First-principles data

When Rb2Pt2Sn (space group Immm, #71) is calculated with PBE, the theoretical electronic band gap is 0.00 eV.
We ran HSE06 on Na4SnS4 (space group P-42_1c, #114) and found that its theoretical electronic band gap is 3.21 eV. In the lab, Na4SnS4 (tetragonal, second modification) shows a band gap of 3.25 eV.
We ran HSE06 on tetragonal LiYO2 (space group I41/amd) and found that its theoretical electronic band gap is 5.91 eV.
When wurtzite BP (space group P63mc) is calculated with HSE06, the theoretical electronic band gap is 1.70 eV. In experiments on BP (zinc blende, F-43m), the band gap is 2.0 eV.
We ran r²SCAN+rVV10 on ThOSe (space group P4/nmm, #129) and found that its theoretical electronic band gap is 1.16 eV. Experimentally, it has a band gap of 1.65 eV (single crystal, single-crystal optical absorption).
When Ag3SBr (space group R3, #146) is calculated with HSE06, the theoretical electronic band gap is 1.59 eV. In the lab, Ag3SBr (cubic anti-perovskite, Pm-3m) shows a band gap of 0.97 eV (film, photothermal deflection spectroscopy).
We ran r²SCAN+rVV10 on Cs3Sb2I9 (space group P-3m1) and found that its theoretical electronic band gap is 1.53 eV. In experiments on Cs3Sb2I9 (P-3m1), the band gap is 2.05 eV (layered perovskite).
When orthorhombic perovskite SrHfO3 (space group Pnma, #62) is calculated with GW (G₀W₀@r²SCAN), the theoretical electronic band gap is 6.52 eV. Measurements on SrHfO3 (Pnma) find a band gap of 6.1 eV (film, spectroscopic ellipsometry).
We ran r²SCAN on CsBaBiF6 (space group P2_1/m, #11) and found that its theoretical electronic band gap is 5.38 eV.
When Y2ThGe2 (space group P4/mbm, #127) is calculated with r²SCAN, the theoretical electronic band gap is 0.00 eV.
When LaCuO2 (space group P6_3/mmc, #194) is calculated with r²SCAN, the theoretical electronic band gap is 2.75 eV.
We ran HSE06 on Ba2ZnO2Cl2 (space group I4/mmm, #139) and found that its theoretical electronic band gap is 3.08 eV.
When MgSnO3 (space group Pnma, #62) is calculated with HSE06, the theoretical electronic band gap is 3.99 eV. Measurements on MgSnO3 (phase not stated) find an optical gap of 3.38 eV (film, direct allowed, spray-deposited from 1:1 Mg:Sn solution, annealed at 500 C, Tauc plot).
We ran HSE06 on BaCuScTe3 (space group Cmcm) and found that its theoretical electronic band gap is 0.85 eV.
We ran r²SCAN+rVV10 on YAuBi (space group F-43m, #216) and found that its theoretical electronic band gap is 0.00 eV.
When Cd3SiO5 (space group P4/nmm, #129) is calculated with HSE06, the theoretical electronic band gap is 2.54 eV.